Computed values

Calculations on tetragonal Cu3SbSe4 (I-42m) (-1% uniaxial strain along [001]) with r²SCAN yield a volume of 22.6 Å³ per atom. Measurements on unstrained Cu3SbSe4 (I-42m) find a volume of 22.59 Å³/atom (diffraction).
Calculations on Ge2SeTe (Cm) (+3% biaxial strain in the (001) plane) with LDA yield a volume of 24.1 Å³ per atom.
With PBEsol, we obtain for cubic MgSiCo2 (Fm-3m) a volume of 11.2 Å³ per atom.
With rev-vdW-DF2, we obtain for trigonal GeHf4S7Se3 (P3m1) a volume of 22.4 Å³ per atom.
Calculations on trigonal W2TiMoS8 (P3m1) (+1.6% biaxial strain in the (0001) plane) with BEEF-vdW yield a volume of 20.3 Å³ per atom.
Calculations on orthorhombic LiUFe4Sb4 (Cmmm) with PBEsol yield a volume of 18.9 Å³ per atom.
Calculations on monoclinic RbRuO3 (P21/c) with PBEsol (remark: not the ground state) yield a volume of 20.9 Å³ per atom.
Calculations on Y5ScNi2Zn4 (C2/m) (+1% biaxial strain in the (001) plane) with PBEsol yield a volume of 20.3 Å³ per atom.
Calculations on trigonal Ni8AuInSn2 (P3m1) (at 8 GPa) with HSE06 yield a volume of 12.8 Å³ per atom.
With PBEsol, we obtain for LaAgSeSO8 (P3m1) (+1.2% biaxial strain in the (0001) plane) a volume of 15.7 Å³ per atom.
Calculations on hexagonal Ti5Ta (P-62m) (-2.4% uniaxial strain along [0001]) with PBEsol yield a volume of 16.7 Å³ per atom.
Calculations on anatase titania (-2% biaxial strain in the (001) plane) with r²SCAN yield a volume of 11.4 Å³ per atom. In the lab, unstrained TiO2 (I41/amd) shows a volume of 11.37 Å³/atom (298 K, diffraction).